Simulation summary

Within vdW-DF-cx, moncheite (platinum ditelluride) is found to have a volume of 25.2 Å³ per atom. Measurements on it find a volume of 24.43 Å³/atom (diffraction).